With PW91, we obtain for AlBN2 [P-4m2] (remark: doubtful: it includes the strain energy of another functional's geometry) an energy of mixing from BN and AlN in the F-43m structure of 333.6 meV/atom.
Calculations on the (010) surface of monoclinic NaOH [P21/m] (6.7 Å film) with LDA yield an electron affinity of 1.8 eV.
With r²SCAN, we obtain for a N substitutional on O (site 5 of 5) in NbVO5 [Cc] (sublattice concentration 1/20) a net spin moment of the cell of 1 μB and a largest spin moment on one atom of 0.586 μB.
Measurements on bulk ZrTiO4 (alloy, Pbcn) find a band gap of 3.65 eV (diffuse reflectance at room temperature). Calculations on the (010) ZrTiO4 surface [P21212] (7.7 Å thin film) with PBEsol yield a calculated band gap of 2.6 eV.
With r²SCAN, we obtain for Ta3HfTi4Si8 [Pmm2] (remark: doubtful: it includes the strain energy of another functional's geometry) a formation energy of -0.4 eV/atom.
Calculations on S substituting for N (next to 3 Al and 3 Nb) in Nb2AlN3 [C2/m] (1 in 18) with r²SCAN yield a density of states within about 0.4 eV of the Fermi level of 0.291 states/eV per atom.
Calculations on the (11-20) surface of Pb2SeTe [R-3m] (6.8 Å film) with PBE yield a work function of 4.4 eV.
With HSE06, we obtain for a neutral Ni vacancy in MgNiO2 [R-3m] (calculated in a cell of 28 atoms) a calculated widest gap near the Fermi level of 3.902 eV, a calculated gap between filled and empty levels of 0.000 eV, a net spin moment of the cell of 10 μB and a largest spin moment on one atom of 1.592 μB.